{"compound": "In6S7", "space_group": "P2_1/m, monoclinic", "system": "(001) plane strained biaxially by +0.75%", "method": "MACE-MPA-0 (machine-learned potential)", "mean atomic volume [Å^3/atom]": 24, "measured": "unstrained In6S7 (P21/m): volume 22.86 Å³/atom (diffraction)"}
{"compound": "Pt", "space_group": "Fm-3m", "method": "hybrid DFT (HSE06)", "DOS near E_F (about ±0.2 eV) [states/eV per atom]": 1.428, "average Fermi velocity [10⁵ m/s]": 5.078}
{"compound": "HfPt2SSe5", "space_group": "Cm, monoclinic", "method": "rev-vdW-DF2", "calculated band-gap energy [eV]": 0.3}
{"compound": "Co6Sn5Al", "space_group": "Cmmm, orthorhombic", "system": "FM", "method": "DFT (PBEsol)", "net magnetization [Bohr magnetons per atom]": 0.3}
{"compound": "rhombohedral graphite (C)", "space_group": "R-3m", "system": "+1% uniaxial strain along [0001]", "method": "r2SCAN+rVV10", "elastic strain energy [meV/atom]": 0.041, "longitudinal stress in uniaxial tension (+) or compression (−) [GPa]": 0.396}
{"compound": "Mg2ZrAu", "space_group": "I4/mmm, tetragonal", "system": "fixed Mg2ZrCu cell", "method": "hybrid DFT (HSE06)", "calculated band-gap energy [eV]": 0.0}
{"compound": "Ni4N3", "space_group": "I4/mmm, tetragonal", "method": "SevenNet-l3i5 (machine-learned potential)", "remark": "without LO-TO splitting", "top zone-centre optical mode [cm-1]": 393}
{"compound": "Al5N3O3", "space_group": "Pmm2, orthorhombic", "method": "LAK", "calculated E_g (direct) [eV]": 4.441}